Calculations on NiPdMg$_2$ (space group P4/mmm, No. 123) with r²SCAN yield a ΔH$_f$ of -0.39 eV/atom.
With rev-vdW-DF2, we obtain for Al$_2$Ca$_2$Se$_5$ (space group P$\bar{3}$m1, No. 164) (remark: without LO-TO splitting) a highest optical phonon frequency at Γ of 455 cm⁻¹.
Calculations on B$_2$PSb (space group P$\bar{4}$m2, No. 115) with TM yield a calculated direct band gap of 0.623 eV.
With PBEsol, we obtain for Hf$_2$SnSiO$_8$ (space group Cmmm, No. 65) a bulk elastic modulus of 230 GPa.
Calculations on GaPt$_2$Fe$_2$ (space group C2/m, No. 12) with PBEsol yield a N(E) within ~0.4 eV of E$_F$ of 0.761 states/eV per atom, a spin polarisation near the Fermi level of -43.94 %, a Γ-point frequency of the computational cell's topmost phonon branch of 239.2 cm⁻¹ and a maximum spin magnetic moment on a single atom of 2.684 μB.
Calculations on CuVN2 (space group R-3m) with r2SCAN+D3(BJ)-ATM yield a ΔH$_f$ of -0.27 eV/atom.
Calculations on SnGa$_2$MgN$_4$ (space group I$\bar{4}$2m, No. 121) with r2SCAN+rVV10 yield a ΔH$_f$ of -0.59 eV/atom.
With r²SCAN, we obtain for WCoP (space group P-62m) an ab-plane electron-phonon resistivity at 300 K of 71.45 μΩ cm, a c-axis electron-phonon resistivity at 300 K of 81.76 μΩ cm, an e-ph coupling constant of 0.534 and an electron mean free path at 300 K of 2.938 nm.
Calculations on yavapaiite-type BaGeP$_2$O$_8$ with HSE06 yield a calculated direct band gap of 6.712 eV.
With MGGAC, we obtain for MgY2SiO6 (space group R-3) an electron effective mass m* of 1.32 m_0.
Calculations on AlNiCoNb (space group F$\bar{4}$3m, No. 216) (at a pressure of 3 GPa) with r²SCAN yield a softest optical mode frequency at q = 0 (negative if unstable) of 183.0 cm⁻¹.
Calculations on SnZrO$_4$ (space group I4$_1$/a, No. 88) with r²SCAN yield a crystal density of 6.615 g/cc, an average nearest-neighbour interatomic distance of 2.006 angstrom, a unit-cell parameter a of 5.088 angstrom, a c lattice constant of 10.63 angstrom, an average nearest-neighbor distance around Zr (CN = 4) of 2.134 angstrom and an average nearest-neighbor distance around Sn (CN = 4) of 1.981 angstrom.
With PBEsol, we obtain for Nb$_2$Ba$_2$O$_7$ (space group C2/m, No. 12) a V/N of 20.0 Å³ per atom.
With PBEsol, we obtain for Li$_4$K$_2$AsSb (space group Pmm2, No. 25) a ΔH$_f$ of -0.57 eV/atom.
Calculations on AlAuTa$_2$ (space group I4/mmm, No. 139) with SevenNet-l3i5 (machine-learned potential) yield a C$_{44}$ of 67.35 GPa and an isotropic Poisson ratio (VRH) of 0.406.
With PBEsol, we obtain for W2RuIr (space group I4/mmm) a softest optical mode frequency at q = 0 (negative if unstable) of 130.4 cm⁻¹, an ab-plane electron-phonon resistivity at 300 K of 9.378 μΩ cm, a c-axis electron-phonon resistivity at 300 K of 13.04 μΩ cm, an e-ph coupling constant of 0.544 and an electron mean free path at 300 K of 6.680 nm.
With HSE06, we obtain for BiNaRbKF$_6$ (space group F$\bar{4}$3m, No. 216) (in the unit cell of KRbNaInF$_6$) an average nearest-neighbour interatomic distance of 2.332 angstrom and an average of the 6 shortest interatomic distances from the Bi site of 2.206 angstrom.
With r2SCAN-L, we obtain for MnCo (space group Pm$\bar{3}$m, No. 221) a total magnetic moment per atom of 2.01 μB/atom.
With DD-RSH-CAM, we obtain for YCuOS (space group P4/nmm) (at 5 GPa) a calculated direct band gap of 3.627 eV.
With rVV10, we obtain for Ge$_2$SSe$_3$ (space group Cm, No. 8) (-1.2% (001) biaxial strain) a V/N of 28.0 Å³ per atom.
Calculations on AlGaN2 (space group P-4m2) (2 + 2 superlattice) with PBEsol yield a calculated E$_{gap}$ of 2.71 eV.
Calculations on Ga$_2$GeSb$_2$Te$_7$ (space group P$\bar{3}$m1, No. 164) with HSE06 yield a calculated E$_{gap}$ of 0.00 eV.
Calculations on L12 GaFe$_3$ (+2% (001) biaxial strain) with LAK yield a V/N of 13.0 Å³ per atom. In the lab, unstrained GaFe3 (Pm-3m) shows a volume of 12.45 Å³/atom (diffraction).
With MACE-MPA-0 (machine-learned potential), we obtain for Rh$_4$Ti (space group I4/mmm, No. 139) (remark: without LO-TO splitting) a highest optical phonon frequency at Γ of 186 cm⁻¹.
Calculations on R-phase FeBiO$_3$ (+2% (10$\bar{1}$0) biaxial strain) with PET-OMat-S (machine-learned potential) yield a strain energy of 4.682 meV atom⁻¹ and a mean in-plane normal stress in the tension-positive convention of 2.779 GPa.
With rVV10, we obtain for Mo$_3$S$_2$Se$_4$ (space group P$\bar{3}$m1, No. 164) a V/N of 20.2 Å³ per atom.
With r²SCAN, we obtain for TiCoAl (space group I4mm) an electrical resistivity at 300 K of 48.7 μΩ cm.
With BEEF-vdW, we obtain for BiHgNa$_2$ (space group Cmcm, No. 63) (remark: doubtful: it relaxed to a cell whose proportions differ from the given one's by over 8%) a ΔH$_f$ of -0.21 eV/atom.
Calculations on InCuBeSe$_3$ (space group Cm, No. 8) with MVS (remark: doubtful) yield a directionally averaged hole effective mass (harmonic mean) of 0.505 m_0.
With SCAN+rVV10, we obtain for AlTaTi (space group P6$_3$/mmc, No. 194) a V/N of 16.3 Å³ per atom.
With HSE06, we obtain for Cu$_3$Ti (space group Fm$\bar{3}$m, No. 225) a bulk elastic modulus of 140 GPa.
With MS2, we obtain for Al$_2$GaZnLa (space group Imm2, No. 44) a N(E) within ~0.2 eV of E$_F$ of 0.277 states/eV per atom.